Q: What does optB88-vdW give for GaTi₃N (No. 221)?
A: The volume per atom is 13.8 Å³ per atom.

Q: What does r²SCAN+D3(BJ)-ATM give for ordered In₀.₅Ga₀.₅BN₂ (No. 38) (+3.6% uniaxial strain parallel to [010])?
A: The lowest zone-center optical phonon frequency (negative if imaginary) is -259.4 1/cm, the average electronic part of the relative permittivity is 5.927 and the static refractive index n(0) averaged over directions is 2.434.

Q: What does r²SCAN give for SrSbBiO6 (P312) (+1.5% uniaxial strain along [11-20])?
A: The strain energy is 1.493 meV atom⁻¹ and the σ (uniaxial, tension positive) is 2.119 GPa.

Task: estimate the PET-MAD-S 1.6 (machine-learned potential) result for Ti2Cu (P21/m) (remark: doubtful).
Answer: formation energy -0.06 eV per atom
In the lab, Ti2Cu (I4/mmm) shows a formation enthalpy of -24.6 kJ/mol (calorimetry).

Task: estimate the GLLB-SC result for ordered Mg₀.₂₅Zn₀.₂₅Hg₀.₅S (No. 121).
Answer: electron effective mass 0.17 m₀

Task: estimate the GGA-PBEsol result for ZnHfTi₂ (No. 139).
Answer: density of states within about 0.2 eV of the Fermi energy 0.854 states/eV per atom, Fermi-surface average of vF 2.232 10⁵ m/s, Voigt–Reuss–Hill shear modulus 51.13 GPa, E_VRH 133.6 GPa, c11 163.4 GPa and c12 116.8 GPa

Task: estimate the r²SCAN result for HgP2 (C2/m).
Answer: calculated bandgap 0.00 eV

Q: What does SG4 give for ordered ZrIn₀.₅Al₀.₅ (No. 123)?
A: The lowest zone-center optical phonon frequency (negative if imaginary) is 105.7 1/cm.